At the HSE level, tetragonal BaHgPH [P4/nmm, tetragonal] shows a V/N of 22.2 Å^3/atom.
According to GGA-PBEsol, monoclinic Ba2ReH7 [Cm, monoclinic] (+1.6% biaxial strain in the (001) plane) has a V/N of 14.2 Å^3/atom.
At the MS2 level, L12 NbCo3 [Pm-3m, cubic] shows a V/N of 11.7 Å^3/atom.
According to PET-MAD-S 1.6 (machine-learned potential), hexagonal Rb4Na2PAs [P-6m2, hexagonal] has a V/N of 35.1 Å^3/atom.
At the PET-OMat-S (machine-learned potential) level, tetragonal HfCo2B2 [I4/mmm, tetragonal] shows a V/N of 10.2 Å^3/atom.
At the GGA-PBEsol level, cubic SnS2 [Fd-3m, cubic] shows a V/N of 23.2 Å^3/atom.
At the HSE level, tetragonal InNbO4 [I-4m2, tetragonal] shows a V/N of 13.8 Å^3/atom. Experimentally, InNbO4 (P2/c) has a volume of 11.96 Å³/atom (diffraction).
At the r²SCAN level, rhombohedral Ga4SiGe3O14 [R-3m, rhombohedral] shows a V/N of 9.4 Å^3/atom.